Computed values

Within DFT-r2SCAN, VMn2 (I4/mmm) is found to have a shear modulus of 76 GPa and an E of 179 GPa.

A (301)-oriented surface of MgCoNi (Imma) was studied in DFT-r2SCAN, where its surface energy γ equals 1.91 J m⁻².

Within r2SCAN+U, GaAlO3 (R-3) (without spin polarization) is found to have a calculated smallest direct band-gap energy Eg,dir of 5.13 eV. When GaAlO3 (alloy, R-3c) is measured, the band gap is 6.45 eV (film, XPS energy-loss onset).

Within r2SCAN, harmonic, perovskite sodium metaantimonate (Pnma) is found to have a lowest zone-center optical phonon frequency from r2SCAN (imaginary modes shown as negative) of 111 cm⁻¹, a largest vibrational wavenumber at the Brillouin-zone centre (r2SCAN, LO shift omitted) of 819 cm⁻¹, a lowest r2SCAN phonon frequency at zone-boundary points q = G/2 (negative if imaginary) of 79 cm⁻¹, a max. imag. phonon freq. (r2SCAN, listed as negative, 0 if none) of 0 cm⁻¹, an upper limit of the r2SCAN phonon spectrum of 825 cm⁻¹ and a ⟨ωph⟩ (r2SCAN) of 356 cm⁻¹.

Within r2SCAN+rVV10, LiHg2InS4 (I-42m) is found to have a volume per atom of 24.0 Å³/atom.

Within DFT-r2SCAN, NaMnP (R-3m) (remark: with a gain too small to trust) is found to have a twist rate of the spin spiral of 108 ° per nm, a spin-spiral period of 33 Å and a canting angle from collinear alignment of the spin spiral's closest spins that rotate relative to each other of 23 degrees.

Within r2SCAN+U, ScCrF6 (Fm-3m) is found to have a shear modulus of 51 GPa and an E of 132 GPa.

Within DFT-r2SCAN, GaAl4N5 (Cmc21) is found to have a D_calc of 3.88 g/cm³, an energy relative to competing phases of 2 meV per atom and an E_coh per atom of 5.55 eV atom⁻¹.

Ti2Fe3Si (P63/mmc) was studied in DFT-r2SCAN, where its D_calc equals 6.25 g/cm³, its energy relative to competing phases equals -46 meV per atom, its E_coh per atom equals 5.16 eV atom⁻¹ and its electronic density of states at the Fermi level N(EF) equals 0.36 per eV per atom.

CrFe2P3 (P21/c) was studied in DFT-r2SCAN, where its volume per atom equals 12.0 Å³/atom.

Sc2Si (I4/mcm) was studied in DFT-r2SCAN, where its largest atom-resolved magnetic moment equals 0.44 μ_B, its magnetization equals 0.35 T, its unsigned degree of spin polarisation at EF equals 5 % and its min(E_non-FM) − EFM equals 10.7 meV per magnetic atom.

Within r2SCANh, Ruddlesden–Popper Sr3Ti2O7 is found to have a calculated smallest direct band-gap energy Eg,dir of 3.49 eV, a D_calc of 5.08 g/cm³ and an energy relative to competing phases of -2 meV per atom.

Within DFT-r2SCAN, AlBN2 (P21) is found to have a formation energy per atom of -1.35 eV atom⁻¹.

Within AFQMC on cohesion (against r2SCAN+rVV10), LiInS (P4/nmm) is found to have an auxiliary-field quantum Monte Carlo correction to the cohesive energy of -0.01 eV atom⁻¹.

Within DFT-r2SCAN, Sc2Ir2B (Pmc21) is found to have a D_calc of 10.94 g/cm³, an energy relative to competing phases of 107 meV per atom, an E_coh per atom of 6.62 eV atom⁻¹ and an electronic density of states at the Fermi level N(EF) of 0.21 per eV per atom.

Cu3MnScHfO6 (P6322) was studied in r2SCAN+U, where its shear modulus equals 40 GPa and its E equals 110 GPa.

CuNiHfO4 (Pc) was studied in r2SCAN+U, where its D_calc equals 7.98 g/cm³ and its energy relative to competing phases equals 57 meV per atom.

Within DFT-r2SCAN, WBC (Pnma) is found to have a formation energy per atom of 0.08 eV atom⁻¹.

GeSiSe4 (P21) was studied in r2SCAN+rVV10, where its volume per atom equals 27.2 Å³/atom.

A (010)-oriented surface of barium lead oxide (BaPbO3) (Imma) was studied in DFT-r2SCAN (remark: may be polar), where its surface energy γ equals 0.97 J m⁻².

Mg2Rh2O5 (P1) (no spin) was studied in r2SCAN+U, where its D_calc equals 6.13 g/cm³.

Au3F8 (P21/c) was studied in r2SCAN+rVV10, where its volume per atom equals 14.0 Å³/atom. Experimentally, it has a volume of 14.71 Å³/atom (diffraction).

K4Si2(OH)F11 (P212121) was studied in DFT-HSE06, where its calculated band gap equals 8.17 eV.

CsRb3Au4 (R-3m) was studied in DFT-r2SCAN, where its formation energy per atom equals -0.27 eV atom⁻¹.

Within r2SCAN+rVV10, AlMoO3(PO4) (P-1) is found to have a magnetization M of 0.00 μB per atom.

Zn3Ti2N4 (Cm) was studied in DFT-r2SCAN, where its magnetization M equals 0.00 μB per atom.

Sr4NiO5 (Pmmm) was studied in r2SCAN+U, where its volume per atom equals 15.4 Å³/atom.

ScHfSi (I4/mmm) was studied in DFT-r2SCAN, where its D_calc equals 7.38 g/cm³, its energy relative to competing phases equals 148 meV per atom, its E_coh per atom equals 5.63 eV atom⁻¹ and its electronic density of states at the Fermi level N(EF) equals 0.68 per eV per atom.

Within DFT-r2SCAN, LiFe2Ga4 (P4/mmm) is found to have a D_calc of 6.66 g/cm³, an energy relative to competing phases of 21 meV per atom, an E_coh per atom of 3.35 eV atom⁻¹ and an electronic density of states at the Fermi level N(EF) of 0.32 per eV per atom.

Within DFT-r2SCAN, diruthenium trioxide (Ru2O3) (C2/c) is found to have a formation energy per atom of -0.95 eV atom⁻¹.

Mg5Mo2O8 (I4/mmm) was studied in r2SCAN+U, where its shear modulus equals 118 GPa and its E equals 288 GPa.

Mg3VN2Se2 (P21/c) was studied in r2SCAN+rVV10, where its volume per atom equals 15.1 Å³/atom.